DFT results

CS2 (Pa-3)
functional: DFT (LDA)
V/N: 22 A^3/atom

Ti2WCo6Ni3 (R3m)
functional: DFT-HSE06
V/N: 11 A^3/atom

CBrN (Pmmn), biaxial ε∥ = -0.8%, (010) plane
functional: HSE06+BSE
binding energy E_bind of the lowest momentum-direct exciton: 2.456 eV
energy of the first bright exciton: 4.142 eV
refractive index n at 589 nm with electron-hole interaction: 1.788

hexagonal germanium(IV) oxide, +1.5% strain applied along the [1-100] axis
functional: DFT-HSE06
electron effective mass m*: 0.42 m0

CuGaSnSe4 (I-4)
functional: DFT-HSE06
a-axis lattice constant: 5.658 Å
c: 11.12 Å
crystal density: 5.298 g/cc
mean distance to the closest neighbouring atom: 2.449 Å
measured: CuGaSnSe4 (tetragonal): density 5.42 g/cm³ (calculated from X-ray cell)

LiAg2TaSe4 (P-42m)
functional: PET-OMat-S (machine-learned potential)
enthalpy of formation: -0.7 eV/atom

Cr3Cu (P6_3/mmc)
functional: DFT-PBEsol
crystal density: 8.028 g/cc
mean distance to the closest neighbouring atom: 2.428 Å
a-axis lattice constant: 5.078 Å
c: 4.066 Å
average nearest-neighbor distance at the 14-coordinate Cu site: 2.695 Å

MnGe (manganese monogermanide) (P6/mmm)
functional: DFT-r2SCAN
incompressibility: 127 GPa
measured: MnGe (cubic B20, P213): bulk modulus 106 GPa (powder, neutron diffraction under pressure)

K5H4Cl (R-3m)
functional: DFT-PBEsol
enthalpy of formation: -0.6 eV/atom

BeCd5O6 (P3m1)
functional: SevenNet-l3i5 (machine-learned potential)
frequency of the lowest Γ-point optical mode (negative values denote imaginary frequencies): -325.1 cm-1

Sb2TeO6 (Aea2)
functional: DFT (LDA)
theoretical min. direct gap: 0.601 eV

ZnInGeN3 (Cc)
functional: DFT-r2SCAN
V/N: 13 A^3/atom

W2TiS2Se4 (P3m1), -3.6% uniaxial strain along [11-20]
functional: HSE06+D3(BJ)
D(E) averaged from about 0.2 eV below to about 0.2 eV above EF: 0.089 states/eV per atom

C6H2Cl2N2O (P212121)
functional: GW (G0W0 from PBEsol)
theoretical min. direct gap: 4.359 eV

TlPdF3 (Pm-3m)
functional: DFT-PBEsol
incompressibility: 84 GPa

Ni2CuIn5 (Imm2), pressure: 12 GPa
functional: DFT-r2SCAN
V/N: 17 A^3/atom